Simulation summary

r²SCAN gives HfTa (Cmmm) a density of states within about 0.4 eV of the Fermi level of 1.495 states/eV per atom. HSE06@PBE predicts that B20 RuGe (remark: doubtful: the step to a band edge, which was taken from another method's bands, may not hold here) has a calculated smallest direct gap of 0.306 eV. Measurements on RuGe (P213) find a band gap of 0.15 eV (B20 cubic, ceramic, electrical resistivity). PBE+D3(BJ) gives ordered GaTe₀.₂₅Se₀.₇₅ (P3m1) a bulk modulus of 31 GPa. GGA-PBEsol gives an ultrathin sheet of SnSb₂Te₄ (+3% in-plane uniaxial strain perpendicular to the shortest lattice vector) an ionization potential of 4.90 eV. HSE03 gives GeBi₄Te₇ (P-3m1) a calculated smallest direct gap of 0.636 eV. In experiments on it, the band gap is 0.21 eV (powder, temperature dependence of resistivity in the intrinsic region). GGA-PBEsol predicts that ordered Hf₀.₂₅Ti₀.₇₅O₂ (Cm) (ε_biax = +2.4% in the (010) plane, all other strains zero) (remark: doubtful) has an energy relative to the unstrained cell of 17.31 meV/atom. r²SCAN gives 2H-gold (remark: without LO-TO splitting) a highest zone-center phonon of 139 cm-1. GGA-PBE gives Te₂SeO₉ (P-3m1) (pressure: 12 GPa) a change in volume of -8.171 %. SCAN predicts that SnSi₆Ge₇ (R3) (ε_biax = +1.6% in the (0001) plane, all other strains zero) has an electron effective mass of 0.14 m_e. PET-MAD-S 1.6 (machine-learned potential) gives InGa₂Sb₂As (Cm) an elastic Debye temperature of 245.9 K. rSCAN predicts that an ultrathin sheet of Bi₃SbTe₆ has an ionization potential of 5.53 eV. PET-OMat-S (machine-learned potential) predicts that BiVAl₂O₆ (R3) has a volume of 10.6 Å³/atom.